Ca2Ge in Pnma; HSEsol; E_form: -0.67 eV/atom
LaCuOSe in P4/nmm, on the r2SCAN structure; an optimally tuned hybrid with spin-orbit coupling; calculated bandgap: 2.99 eV; vs expt.: band gap 2.8 eV (powder, diffuse reflectance absorption edge)
cubic SrCl₂; HSE06+D3; calculated bandgap: 6.75 eV; vs expt.: band gap 7.5 eV
YCo3B2 in P6/mmm; HSE06+D3; E_form: -0.36 eV/atom
phenakite-type Li₂MoO₄; PBE0; static k value: 5.3; vs expt.: static permittivity 5.61 (rhombohedral, ceramic, microwave frequency, 95.7% dense, cold sintered)
cubic RbBH₄ in F4̄3m; r2SCAN+D4; a-axis lattice constant: 6.895 angstrom
chalcopyrite CuInS2 in I-42d; r2SCAN, harmonic; highest zone-centre mode frequency (LO/TO splitting included): 339 1/cm
h-LuMnO₃ in P6₃cm; optB88-vdW; a-axis lattice constant: 6.018 angstrom; c-axis lattice parameter: 11.474 angstrom; vs expt.: a = 6.035, c = 11.36 Å (hexagonal, LuMnO3 type, prepared at 1400 °C, air-quenched)